First-principles data

tetragonal SnAs₂Te₄ (I4̄m2) by r²SCAN → volumetric mass density 6.150 g/cm^3, mean distance to the closest neighbouring atom 2.904 angstrom, lattice parameter a 5.950 angstrom, length of lattice vector c 11.88 angstrom, As-site bond length averaged over the 6 nearest neighbours 2.948 angstrom
cubic Ga₄SbP₃ (P4̄3m) by GGA-PBEsol → atomic volume 22.0 Å³/atom
tetragonal Sn₄PbS₅ (I4/mmm) by GGA-PBE → atomic volume 25.7 Å³/atom
alpha-Ga₄GeO₈ (C2/m) by GGA-PBE → me* 0.25 mₑ
MnFe6Pt (Cmmm) by PW91 → density of states N(E) averaged over approximately EF ± 0.2 eV 0.863 states/eV per atom, spin polarization near the Fermi level 11.44 %, largest on-site spin moment 2.624 μ_B
InAlPAs (Pmm2) by PBE+D3(BJ) → theoretical minimum direct band gap 0.806 eV
monoclinic Ge₃Si₇ (Cm), +1.5% shear strain between [001] and [010] by PBE0@PBE → theoretical Eg 1.54 eV; vs measured: Si0.70Ge0.30 (alloy, amorphous): optical gap = 1.5 eV (film, hydrogenated amorphous alloy)
tetragonal Au₅Cu₃ (I4/mmm), -2.4% uniaxial strain along [110], other dimensions held by GGA-PBEsol → density of states N(E) averaged over approximately EF ± 0.2 eV 0.276 states/eV per atom, E(ε) − E(0) 6.108 meV/atom, σ_uniaxial (tensile > 0) -5.284 GPa
rhombohedral ScGdTe₂ (R3̄m) by GGA-PBEsol → atomic volume 26.7 Å³/atom
Mn2GaB2 (Cmmm) by SevenNet-l3i5 (machine-learned potential) → lowest zone-center optical phonon frequency (negative if imaginary) 157.8 1/cm
CoCr₃S₄Br₄, 2D form, +2.4% uniaxial strain along a shortest lattice vector by GGA-PBEsol → largest on-site spin moment 2.667 μ_B, E(ε) − E(0) 4.853 meV/atom, uniaxial membrane stress (negative in compression) 2.486 N/m
rhombohedral SiGe (R3̄m), +1% uniaxial strain along [11-20] by GGA-PBEsol → length of lattice vector c 19.23 angstrom, volumetric mass density 3.875 g/cm^3, mean distance to the closest neighbouring atom 2.397 angstrom, shortest Ge–neighbor distance in the first coordination shell 2.408 angstrom, distance from Ge to its farthest first-shell neighbor 2.435 angstrom, mean transverse normal strain -0.212 %
Sn4S5Se3 (Pm), on the lattice of W4S5Se3 by PBE+D3(BJ) → mean distance to the closest neighbouring atom 2.450 angstrom, Sn-site bond length averaged over the 6 nearest neighbours 2.738 angstrom
rock salt VC, +2% biaxial strain in the (001) plane by rev-vdW-DF2 → lowest zone-center optical phonon frequency (negative if imaginary) 489.3 1/cm
cubic perovskite CsGeI₃ by r²SCAN → me* 0.09 mₑ
hexagonal Zn₄MnS₅ (P6₃mc) by SevenNet-0 (machine-learned potential) → atomic volume 20.6 Å³/atom
monoclinic Pb₃CGe₂ (Cm) by PET-MAD-S 1.6 (machine-learned potential) → atomic volume 27.3 Å³/atom
hexagonal close-packed Ni, -1.6% biaxial strain in the (11-20) plane by GGA-PBEsol → atomic volume 10.2 Å³/atom; vs measured: unstrained Ni (Fm-3m): volume = 10.94 Å³/atom (diffraction)
Mn3SSe2 (C2/m) by GGA-PBEsol (remark: doubtful) → me* 0.77 mₑ
trigonal Sn₃S₅Se (P3m1) by r²SCAN+D3(BJ) → direction-averaged hole mass mh (harmonic mean) 0.595 mₑ
orthorhombic RuSe₂ (Pnnm), -0.8% uniaxial strain along [010] by CHGNet 0.3.0 (machine-learned potential) → atomic volume 19.0 Å³/atom; vs measured: unstrained RuSe2 (Pa-3): volume = 17.42 Å³/atom (diffraction)
monoclinic TaScCl₈ (P2) by SevenNet-l3i5+D3(BJ) (machine-learned potential) → atomic volume 26.6 Å³/atom
tetragonal PdCo₄Fe₅ (P4/mmm), +2% biaxial strain in the (001) plane, other dimensions held by vdW-DF-C09 → theoretical Eg 0.00 eV
rhombohedral InScN₂ (R3̄m), +3% uniaxial strain along [0001] by GGA-PBE → lowest zone-center optical phonon frequency (negative if imaginary) 109.0 1/cm, average electronic part of the relative permittivity 9.445, direction-averaged n(0) 3.073